Calculated properties

SrCaPt3O8 (R3m, no. 160) by TPSS -> calculated minimum direct band gap 1.071 eV
ZrNbWC3 (P3m1, no. 156) by MACE-MPA-0 (machine-learned potential) (remark: without LO-TO splitting) -> highest-frequency Γ mode without LO–TO splitting 588 cm⁻¹
w-BN (P63mc) by PBEsol0 -> calculated minimum direct band gap 10.66 eV [measured: BN (hexagonal (layered), P63/mmc): smallest direct gap = 6.42 eV (film, 300 K, photocurrent excitation spectroscopy)]
Ge2Ga2Te5 (P-3m1, no. 164), (0001)-plane biaxial strain: +1% by rev-vdW-DF2 -> volume per atom 27.4 Å³/atom